{"compound": "C15 NbCr2", "method": "PET-OMat (a learned potential that was trained on PBE), at its own relaxed structure and not DFT's", "V/N [Å3/atom]": 14, "observed": "volume 14.13 Å³/atom (diffraction)"}
{"compound": "m-GaTe", "method": "DFT (PBE)", "V/N [Å3/atom]": 34, "observed": "volume 29.94 Å³/atom (diffraction)"}
{"compound": "Na2WO4", "space_group": "Fd-3m", "method": "revTPSS", "V/N [Å3/atom]": 14, "observed": "volume 13.59 Å³/atom (298 K, diffraction)"}
{"compound": "monoclinic NiP2", "method": "revPBE", "V/N [Å3/atom]": 15, "observed": "volume 14.59 Å³/atom (diffraction)"}
{"compound": "stannite Cu2CdSnSe4", "space_group": "I-42m", "method": "RPBE", "V/N [Å3/atom]": 26, "observed": "volume 24.26 Å³/atom (diffraction)"}
{"compound": "B1 YS", "method": "BLYP", "V/N [Å3/atom]": 22, "observed": "volume 20.65 Å³/atom (diffraction)"}
{"compound": "α-alane (AlH3)", "method": "r²SCAN0", "V/N [Å3/atom]": 8, "observed": "AlH3 (Pnnm): volume 9.52 Å³/atom (293 K, diffraction)"}
{"compound": "CoNb2O6", "space_group": "Pbcn", "method": "DFT (PBE)", "V/N [Å3/atom]": 12, "observed": "volume 11.32 Å³/atom (diffraction)"}
{"compound": "Ba3ZnSb2O9", "space_group": "P63/mmc, No. 194", "method": "DFT (PBE)", "V/N [Å3/atom]": 15, "observed": "volume 14.29 Å³/atom (diffraction)"}
{"compound": "MnSn2", "space_group": "I4/mcm, No. 140", "method": "BLYP", "V/N [Å3/atom]": 22, "observed": "volume 20.13 Å³/atom (diffraction)"}
{"compound": "Cu6Sn5", "space_group": "C2/c", "method": "DFT-LDA", "V/N [Å3/atom]": 17, "observed": "volume 17.78 Å³/atom (diffraction)"}
{"compound": "SbAs", "space_group": "R3m, No. 160", "method": "r2SCAN meta-GGA", "V/N [Å3/atom]": 27, "observed": "SbAs (R-3m): volume 25.35 Å³/atom (diffraction)"}
{"compound": "ThOS", "space_group": "P4/nmm", "method": "DFT (PBEsol)", "V/N [Å3/atom]": 17, "observed": "volume 17.66 Å³/atom (diffraction)"}
{"compound": "MgCu2", "space_group": "Fd-3m, No. 227", "method": "optB86b-vdW", "V/N [Å3/atom]": 14, "observed": "volume 14.42 Å³/atom (diffraction)"}
{"compound": "C15 HfV2", "space_group": "Fd-3m", "method": "B3LYP", "V/N [Å3/atom]": 18, "observed": "volume 16.54 Å³/atom (diffraction)"}
{"compound": "tetragonal CsAuBr3 perovskite", "space_group": "I4/mmm, No. 139", "method": "BLYP", "V/N [Å3/atom]": 42}